First-principles data

With r2SCAN, we obtain for hexagonal Li₂MgPb in P6₃/mmc, #194 (biaxial ε∥ = +1.2%, (101̄0) plane) a mean atomic volume of 23.2 Å^3/atom. As measured, unstrained Li2MgPb (Fm-3m) has a volume of 19.49 Å³/atom (diffraction). Calculations on monoclinic VSO₃F in P2₁/c, #14 with PBE+U yield a largest atomic spin magnetic moment of 1.910 μ_B. Calculations on orthorhombic ruthenium diboride with SCAN yield a calculated bandgap energy of 0.00 eV. Experimentally, it has a band gap of 0 eV (a metal, no gap). With r2SCAN, we obtain for a sheet of NbSSe (+1% biaxial strain in its plane) a DOS near EF (about ±0.2 eV) of 0.950 states/eV per atom, an energy difference ΔE with respect to the unstrained lattice of 2.621 meV per atom and a mean in-plane 2D stress (positive = tensile) of 1.342 N/m. With PBE0@PBE, we obtain for a 2D slab of Al₂TeSe (remark: doubtful) an EA of 3.12 eV. Calculations on tetragonal NaSb in P4/mmm, #123 (at the lattice parameters of NaBi) with PBE+D3 yield a DOS near EF (about ±0.2 eV) of 0.378 states/eV per atom and an average Fermi velocity of 10.67 10⁵ m/s. Calculations on rhombohedral Zr₃Sn₃N₈ in R3̄m, #166 with BLYP yield an electron effective mass m* of 0.31 m_0. With rev-vdW-DF2, we obtain for hexagonal WReSe₄ in P6̄m2, #187 a formation energy per atom of -0.31 eV atom⁻¹. With PET-OMat-S (machine-learned potential), we obtain for Na2Zn2CSe in P4mm a bulk elastic modulus of 42 GPa. Calculations on tetragonal Fe₆CoNi in P4/mmm, #123 with MACE-MPA-0 (machine-learned potential) yield a second-order elastic constant C44 of 123.7 GPa. Calculations on trigonal Zr₁₀AlCd₆Sn in P3̄1m, #162 with AM05 yield a DOS near EF (about ±0.4 eV) of 1.142 states/eV per atom. Calculations on Cd6S3Se2Te in P31m (+3% uniaxial strain along [1-100], other dimensions held) with PET-OMAD-S (machine-learned potential) yield an energy difference ΔE with respect to the unstrained lattice of 5.373 meV per atom and a stress along the uniaxial loading direction (positive for tension) of 2.086 GPa.